Calculated properties

Compound	Symmetry	experiment	Method	E_f [eV/atom]
NaLaS4	P4/nbm	-	r2SCANh	-1.43
KClO4	F-43m, #216	KClO4 (Pnma): formation enthalpy -432.8 kJ/mol, or -0.7476 eV/atom (298.15 K)	PBE	-0.58
Mg4Bi3	P63/mmc, #194	-	PBE	-0.16
PtCuBe2	Fm-3m, #225	-	PBEsol	-0.48
LaMnO3	Pnma, #62	formation enthalpy -1425 kJ/mol (298.15 K, experimental standard enthalpy)	r2SCAN+rVV10	-3.08
Sr2Fe2O5	Pmmm	Sr2Fe2O5 (Ima2): formation enthalpy -509.6 kcal/mol, or -2.455 eV/atom (298 K)	r2SCAN+U	-2.33
NbOF3	I4, #79	-	r2SCAN+rVV10	-3.25
CsTlAl2O4	C2, #5	-	r²SCAN	-2.55
K3LuI6	C2, #5	-	r2SCAN+rVV10	-1.59
Ni21Ge2B6	Fm-3m, #225	-	r²SCAN	-0.26
ZrB6O9Te2	P321, #150	-	r2SCAN+rVV10	-2.26
Zr3Ga2	P4/mbm, #127	-	PBE	-0.55
marcasite LiO2	Pnnm	-	r²SCAN	-0.99
CoOsNbO6	P42nm	-	r²SCAN	-1.83
Cs3TeI	Pnma, #62	-	PBE	-1.21
LiNiVO4	Imma, #74	-	PBE	-1.90